{"formula": "Ge3TaTiV", "sg": "Imm2, No. 44", "case": "at 5 GPa", "xc": "DFT-PBEsol", "volume [Å³/atom]": 16.1}
{"formula": "C18H10Cl2O2Se2", "sg": "P-1", "case": "at 1 GPa", "xc": "r2SCAN+D3(BJ)", "calculated bandgap energy [eV]": 1.21}
{"formula": "Au3In2Ni4", "sg": "C2/m, No. 12", "case": "(001)-plane biaxial strain: -2%", "xc": "DFT-r2SCAN", "volume [Å³/atom]": 14.6}
{"formula": "HgSeSnTe", "sg": "Amm2, No. 38", "xc": "r2SCAN+rVV10", "volume [Å³/atom]": 28.4}
{"formula": "RbKCl2F12", "sg": "R-3", "case": "+2% biaxial strain in the (11-20) plane", "xc": "vdW-DF2", "calculated min. direct gap [eV]": 3.373}
{"formula": "AlB2-type niobium diboride", "sg": "P6/mmm, No. 191", "case": "(10-10)-plane biaxial strain: +3.6%", "experimental value": "unstrained NbB2 (P6/mmm): density = 6.9 g/cm³; unstrained NbB2 (ε, AlB2 type, P6/mmm): a = 3.089, c = 3.3 Å", "xc": "DFT-r2SCAN", "c-axis lattice parameter [Å]": 3.438, "mass density [g/cm^3]": 6.510, "nearest-neighbor distance averaged over all atoms [Å]": 1.995, "d_min(B–first shell) [Å]": 1.761, "maximum distance from B to its first-shell neighbors [Å]": 1.833, "(10-10) out-of-plane strain [%]": -1.656}
{"formula": "BiS3ScSe2Sn2", "sg": "Cm, No. 8", "case": "ε_biax = +3.6% in the (001) plane, all other strains zero", "xc": "DFT-r2SCAN", "direction-averaged hole mass m_h (harmonic mean) [mₑ]": 0.417, "strain energy [meV/atom]": 19.26, "mean biaxial stress (tension positive) [GPa]": 2.920}
{"formula": "Zn5S3Se2", "sg": "Cm", "xc": "DFT-r2SCAN", "formation energy [eV atom⁻¹]": -0.92}
{"formula": "Pb2SSe3Zn2", "sg": "P3m1, No. 156", "xc": "DFT-HSE06", "calculated min. direct gap [eV]": 1.961}
{"formula": "rorisite (CaFCl)", "sg": "P4/nmm", "case": "-2.4% biaxial strain in the (001) plane", "experimental value": "unstrained CaFCl (P4/nmm): volume = 17.23 Å³/atom (diffraction)", "xc": "PET-OMAD-S (machine-learned potential)", "volume [Å³/atom]": 16.5}
{"formula": "C12H12Br4CuN2", "sg": "P-1, No. 2", "case": "at 2 GPa", "xc": "rVV10", "DOS near E_F (about ±0.4 eV) [states/eV per atom]": 0.080}
{"formula": "Zn4BiSe2Cl", "sg": "I4/mmm", "xc": "rSCAN", "DOS near E_F (about ±0.2 eV) [states/eV per atom]": 0.311}
{"formula": "AsB2Sb", "sg": "Cm, No. 8", "case": "+3% axial strain in the [100] direction", "xc": "r2SCAN-L", "direction-averaged hole mass m_h (harmonic mean) [mₑ]": 0.286, "strain energy [meV/atom]": 10.12, "uniaxial stress (tension positive) [GPa]": 6.790}
{"formula": "BaLaS2F", "sg": "P4/nmm", "xc": "DFT-r2SCAN", "calculated min. direct gap [eV]": 0.858}
{"formula": "manganese selenide", "sg": "P6_3/mmc, No. 194", "case": "90° spin spiral", "xc": "DFT-HSE06", "largest local magnetic moment (spin contribution) [μB]": 4.325}
{"formula": "BaBiFSe2", "sg": "P4/nmm, No. 129", "xc": "DFT-PBEsol", "formation energy [eV atom⁻¹]": -1.73}